Computed values

Crystal & observed & Theory & Result \\
\hline
beta-Co & C12 160 GPa (298 K), C44 92 GPa (298 K); Co (cubic close-packed (fcc), nanocrystalline, Fm-3m): ordered moment 1.8 μB (film, 21.6 nm, for Co, 300 K, SQUID magnetometry) & DFT (PBEsol) & second-order elastic constant C$_{12}$ 199.4 GPa; second-order elastic constant C$_{44}$ 169.2 GPa; maximum spin magnetic moment on a single atom 1.669 μB \\
γ-Ni & C12 147 GPa (cubic, single crystal, 298 K), C44 122 GPa (single crystal, 298 K, zero magnetic field), ordered moment 0.6 μB (for Ni, reduced to saturation at 0 K), Poisson's ratio 0.31 (293 K), longitudinal speed of sound 5.6 km/s (isotropic), transverse speed of sound 3 km/s (polycrystal, 295 K) & rev-vdW-DF2 & second-order elastic constant C$_{12}$ 167.9 GPa; second-order elastic constant C$_{44}$ 134.1 GPa; maximum spin magnetic moment on a single atom 0.642 μB; ν$_H$ 0.298; polycrystalline longitudinal elastic wave velocity v$_l$ 6.072 km/s; polycrystalline shear wave velocity 3.257 km/s \\